First-principles data

1. CdSn2Se2Te (C2): rev-vdW-DF2 calculated E<sub>g</sub> 0.00 eV
2. Li<sub>2</sub>MnO<sub>4</sub>Si (Fmm2), biaxially strained by +1% in the (100) plane: DFT (PBE) calculated E<sub>g</sub> 2.06 eV
3. α-Ti (P63/mmc): AM05 calculated E<sub>g</sub> 0.00 eV [experimental value: band gap 0 eV (a metal, no gap)]
4. cubic perovskite O<sub>3</sub>SrTi: GW (G0W0@PBE) calculated E<sub>g</sub> 3.20 eV [experimental value: band gap 3.2 eV (powder, photoelectrochemical photocurrent spectrum)]
5. G-phase Ge<sub>7</sub>Ni<sub>16</sub>Ti<sub>6</sub>, biaxially strained by +3.6% in the (110) plane: AM05 calculated E<sub>g</sub> 0.00 eV
6. Al<sub>2</sub>GaN<sub>4</sub>Sc (P3m1): DFT-LDA calculated E<sub>g</sub> 2.82 eV
7. BiNbO<sub>10</sub>Sb<sub>2</sub> (Pm): DFT (r2SCAN) (remark: doubtful: so small a gap may close between the k-points) calculated E<sub>g</sub> 0.06 eV
8. TaNb2CN2 (Immm), +1.5% uniaxial strain along [010], other dimensions held: DFT (PBE) calculated E<sub>g</sub> 0.00 eV
9. RbC8 (P6/mmm), +2% biaxial strain in the (0001) plane: DFT (PBE) calculated E<sub>g</sub> 0.00 eV [experimental value: unstrained RbC8 (phase not stated): band gap 0 eV (a metal, no gap)]
10. γ-Cu<sub>5</sub>Zn<sub>8</sub>, biaxially strained by -1% in the (001) plane: DFT (PBE) calculated E<sub>g</sub> 0.00 eV [experimental value: unstrained Cu5Zn8 (I-43m): band gap 0 eV (metallic, no gap)]
11. AuGaSe<sub>2</sub> (P-6m2): DFT-LDA calculated E<sub>g</sub> 0.00 eV
12. H<sub>6</sub>LiPbTi (P4/nmm): rSCAN calculated E<sub>g</sub> 0.00 eV
13. CsCaH3 (Pm-3m): r²SCAN+D4 calculated E<sub>g</sub> 3.63 eV
14. ilmenite-type MnNiO<sub>3</sub> (R-3): PW91 (remark: not the ground state) calculated E<sub>g</sub> 0.33 eV [experimental value: MnNiO3 (rhombohedral, R-3): band gap 2.2 eV (nanostructure, UV-visible absorption)]
15. HRb (Fm-3m), at the lattice parameters of CsH: GW (G0W0@PBE) calculated E<sub>g</sub> 5.27 eV [experimental value: unstrained HRb (Fm-3m): band gap 4.91 eV (powder, optical transmission)]
16. Ta2NbCN2 (Amm2): LAK calculated E<sub>g</sub> 0.00 eV